Calculated properties

[PBEsol] cubic ScNi2 (Fd-3m, cubic): V/N = 13.2 A^3/atom [experimental value: volume = 13.84 Å³/atom (diffraction)]
[r²SCANh] wolframite-type MnWO4: V/N = 11.4 A^3/atom [experimental value: volume = 11.58 Å³/atom (diffraction)]
[PBE] trigonal (NH4)6Sb4(SO4)3F12 (P3, trigonal) (remark: it relaxed far from the starting structure): V/N = 11.3 A^3/atom
[BEEF-vdW] Heusler Ni2MnSn (Fm-3m, cubic): V/N = 14.2 A^3/atom [experimental value: volume = 13.91 Å³/atom (diffraction)]
[BLYP] hexagonal In2BP3O12 (P63/m, hexagonal): V/N = 13.6 A^3/atom [experimental value: volume = 12.42 Å³/atom (293 K, diffraction)]
[B3LYP] cubic LiH (Fm-3m, cubic): V/N = 8.0 A^3/atom [experimental value: volume = 8.45 Å³/atom (diffraction)]
[B3LYP] orthorhombic Cs2Cd3Te4 (Ibam, orthorhombic): V/N = 43.0 A^3/atom [experimental value: volume = 37.08 Å³/atom (diffraction)]
[r²SCAN+D4] B1 BaO: V/N = 21.1 A^3/atom
[OFR2] L12 PdCu3 (Pm-3m): V/N = 12.2 A^3/atom [experimental value: volume = 12.56 Å³/atom (diffraction)]
[PBE] CrB-type NiB: V/N = 8.1 A^3/atom [experimental value: volume = 8.02 Å³/atom (diffraction)]
[rev-vdW-DF2] Hg3AsS4Cl (P63mc): V/N = 24.5 A^3/atom
[r²SCAN0] inverse spinel CuFe2O4 (Imma): V/N = 10.4 A^3/atom
[r²SCAN-L] cubic TiBr4: V/N = 36.7 A^3/atom [experimental value: volume = 35.67 Å³/atom (diffraction)]
[PBEsol] tetragonal perovskite PbTiO3: V/N = 12.7 A^3/atom [experimental value: volume = 12.68 Å³/atom (298 K, diffraction)]
[PBE] orthorhombic BaH2: V/N = 18.5 A^3/atom [experimental value: volume = 18.54 Å³/atom (diffraction)]
[r²SCAN+rVV10] Ba2GdNbO6 double perovskite (I4/m, tetragonal): V/N = 15.2 A^3/atom [experimental value: volume = 15.33 Å³/atom (diffraction)]
[MS2] B2 ScCu (Pm-3m): V/N = 16.9 A^3/atom [experimental value: volume = 17.26 Å³/atom (diffraction)]
[PET-OMATPES (a learned potential that was trained on r²SCAN), at its own relaxed structure and not DFT's] LuIr2 (Fd-3m): V/N = 17.4 A^3/atom [experimental value: volume = 17.30 Å³/atom (diffraction)]
[HSE06] PtHg (P4/mmm): V/N = 17.5 A^3/atom [experimental value: volume = 16.88 Å³/atom (diffraction)]
[LDA] orthorhombic SiP (Cmc21, orthorhombic): V/N = 19.4 A^3/atom [experimental value: volume = 20.64 Å³/atom (293 K, diffraction)]
[PBE+D3] Heusler Pd2HfAl (Fm-3m): V/N = 16.1 A^3/atom
[PBE+D3] orthorhombic CsErZnTe3 (Cmcm, orthorhombic): V/N = 34.6 A^3/atom [experimental value: volume = 35.01 Å³/atom (153 K, diffraction)]
[AM05] Ni3Sn-type LaAl3 (P63/mmc, hexagonal): V/N = 21.6 A^3/atom
[B3LYP] MnP-type NiSi (Pnma): V/N = 12.3 A^3/atom [experimental value: volume = 12.09 Å³/atom (diffraction)]
[rVV10] α-Zn3P2: V/N = 19.3 A^3/atom [experimental value: volume = 18.59 Å³/atom (diffraction)]
[optB88-vdW] cubic perovskite TlMnCl3: V/N = 24.8 A^3/atom
[HSE06+D3] h-HoMnO3: V/N = 11.9 A^3/atom [experimental value: volume = 12.43 Å³/atom (diffraction)]
[HSE06+D3] CsCl-type LuIr: V/N = 17.8 A^3/atom [experimental value: volume = 18.50 Å³/atom (diffraction)]
[B3LYP] orthorhombic Bi6Cu3S10I (Pnma, orthorhombic) (remark: it relaxed far from the starting structure): V/N = 26.6 A^3/atom [experimental value: volume = 23.98 Å³/atom (296 K, diffraction)]
[PBEsol] spinel Fe2GeO4: V/N = 10.4 A^3/atom [experimental value: volume = 10.63 Å³/atom (diffraction)]
[vdW-DF2] Cu (Fm-3m): V/N = 13.2 A^3/atom [experimental value: volume = 11.81 Å³/atom (diffraction)]
[PBE0] FeB-type ThSi: V/N = 24.2 A^3/atom [experimental value: volume = 24.08 Å³/atom (diffraction)]